Bulk modulus: calculated and measured

### CsCl-type KBr
| source | value | notes |
|---|---|---|
| r2SCAN+rVV10 | 21.1 GPa | calculated |
| PET-MAD-S 1.6 (machine-learned potential) | 16.01 GPa | calculated |
| DFT (PBEsol) | 18.49 GPa | calculated |
| r2SCAN meta-GGA | 18.99 GPa | calculated |
| measured | 17 GPa | CsCl structure, high-pressure phase, equation-of-state fit extrapolated to zero pressure, high-pressure X-ray diffraction |

### BaMgF4 (Cmc21)
| source | value | notes |
|---|---|---|
| PBE0 | 60.8 GPa | calculated |
| r2SCAN meta-GGA | 61 GPa | calculated |
| DFT (PBE) | 57.1 GPa | calculated |
| B3LYP, Reuss's bound, as under hydrostatic pressure | 56.7 GPa | calculated |
| DFT (PBEsol) | 61 GPa | calculated |
| measured | 60.65 GPa | orthorhombic, 293 K, adiabatic, Hill average of single-crystal constants, ultrasonic pulse |

### T′-Pr2CuO4
| source | value | notes |
|---|---|---|
| r2SCAN+U | 145 GPa | calculated |
| r2SCAN meta-GGA | 146 GPa | calculated |
| r2SCAN+U+rVV10 | 150 GPa | calculated |
| measured | 165 GPa | powder, 30 K, X-ray diffraction under pressure |
| measured | 160 GPa | powder, 300 K, X-ray diffraction under pressure |

### c-Hf3N4
| source | value | notes |
|---|---|---|
| HSE06 hybrid DFT | 225 GPa | calculated |
| PBE0 | 227 GPa | calculated |
| DFT-LDA | 276 GPa | calculated |
| DFT (PBEsol) | 252 GPa | calculated |
| DFT (PBE) | 206 GPa | calculated |
| measured | 227 GPa | cubic (c-Hf3N4) |